Ta<sub>2</sub>CoF<sub>12</sub> (P-1) by r2SCAN+U+rVV10 => conduction-band mass along the layers 28 mₑ, conduction-band density-of-states effective mass 11 mₑ, effective DOS N<sub>c</sub> (T = 300 K) 9.6e+20 cm⁻³, ΔE to next CB (same spin) 0.45 eV, energy separation to the opposite-spin conduction band minimum 0.63 eV, effective mass (holes) 22 mₑ
FrScSe<sub>2</sub>O<sub>8</sub> (P-3) by r2SCAN meta-GGA => conduction-band density-of-states effective mass 5.9 mₑ, effective DOS N<sub>c</sub> (T = 300 K) 3.6e+20 cm⁻³, energy separation to the next conduction band 0.62 eV, effective mass (holes) 8.3 mₑ, hole DOS effective mass 12 mₑ, valence-band effective DOS at 300 K 1.1e+21 cm⁻³
strontium amide (P2<sub>1</sub>/c) by r2SCAN meta-GGA => volume 11.6 Å³ per atom [experiment: Sr(NH2)2 (I41/amd): volume = 11.58 Å³/atom (diffraction)]
TiMoN (P4/nmm) by r2SCAN meta-GGA => density of states at the Fermi level 0.52 per eV per atom
Hf<sub>2</sub>YF<sub>11</sub> (Ibam) by r2SCAN shifted to the HSE06 gap => RI at 589 nm (along a) 1.51, refractive index at 589 nm for light polarized along b 1.51, refractive index n in the crystallographic c direction at λ = 589 nm 1.49
La5Au4Zn (P4/mmm) by r2SCAN meta-GGA => bulk resistivity times mean free path along the axis where the product is largest 19.0 ×10⁻¹⁶ Ω m²
SrPd2GaSb (P4/nmm) by r2SCAN meta-GGA => Im ε<sub>inter</sub> at ħω = 3 eV 5.9, Im ε<sub>inter</sub> at ħω = 5 eV 6.3
VHf<sub>10</sub>Sb<sub>5</sub> (I422) by r2SCAN meta-GGA => Hf 5d partial density of states at the Fermi level per eV per Hf atom 0.82, V 3d partial density of states at the Fermi level per eV per V atom 1.06, Sb 5s partial density of states at the Fermi level per eV per Sb atom 0.013, Sb 5p partial density of states at the Fermi level per eV per Sb atom 0.091
SrNiP2 (Cmcm) by r2SCAN meta-GGA => Sr 4d partial density of states at the Fermi level per eV per Sr atom 0.12, Ni 3d partial density of states at the Fermi level per eV per Ni atom 0.49, P 3p partial density of states at the Fermi level per eV per P atom 0.28
SnZnRu<sub>2</sub> (Fm-3m) by r2SCAN meta-GGA => Drude plasma energy ħΩ_p 6.57 eV, Fermi-surface rms average of v<sub>F</sub> 5.43 ×10⁵ m/s, ρ·λ 7.02 ×10⁻¹⁶ Ω m², spin polarization of the current -3 %
Cu3Ga4MnY2 (No. 115) by r2SCAN meta-GGA => modulus of rigidity (G) 44.9 GPa, Young's modulus 117 GPa, Poisson ratio 0.30, ρ<sub>calc</sub> 6.78 g/cm³, bulk modulus B 97.6 GPa, A<sub>U</sub> 0.35
Cd2TeS (P3m1) by r2SCAN+rVV10 => electron effective mass m* 0.13 mₑ
SrIr6In6 (Immm) by r2SCAN meta-GGA => width of the photon-energy range with hyperbolic dispersion 0.00 eV, interband ε<sub>2</sub> averaged over 800–2500 nm 38
GaCu<sub>4</sub>Ca<sub>2</sub>Si<sub>3</sub> (P-4m2) by r2SCAN meta-GGA => 3p orbital population per Si atom (occupied states) 3.5, occupied Si 3p band center relative to the Fermi level -3.00 eV
Sb2SeS2 (Pnma) by r2SCAN+rVV10 => m<sub>e</sub>* along b 0.089 mₑ, m<sub>e</sub>*[001] 0.87 mₑ, m<sub>e</sub>*[100] 1.0 mₑ
Au<sub>2</sub>V (Immm) by r2SCAN meta-GGA => compression modulus 142 GPa